DFT results

| Crystal | Space group | Case | Method | Calculated smallest direct gap [eV] | experiment |
|---|---|---|---|---|---|
| CdSiCS | P3m1 | uniaxially strained by -0.5% along [0001] | GW (G₀W₀@PBEsol) | 1.863 | - |
| Sr2In2O5 | Ima2 | at the lattice parameters of Ba2In2O5 | optB88-vdW | 0.922 | - |
| BaPbTi2O6 | Pmm2 | - | PBE | 2.626 | - |
| Si7Ge4Sn3 | Cm | +1.2% equibiaxial strain in (010) | HSE06@PBE | 0.830 | - |
| Li8HfO6 | R-3 | +1% equibiaxial strain in (0001) | HSE06@PBE | 7.050 | - |
| ordered Mg0.5Hg0.5Se | P3m1 | uniaxially strained by -0.75% along [1-100] | HSE06@PBE | 1.098 | - |
| AlGaO3 | Cm | - | HSEsol | 4.846 | AlGaO3 (alloy, R-3c): band gap = 6.45 eV (film, XPS energy-loss onset) |
| 6H-SiC | P63mc | - | GLLB-SC | 4.447 | SiC (3C, F-43m): smallest direct gap = 6.0 eV (298 K) |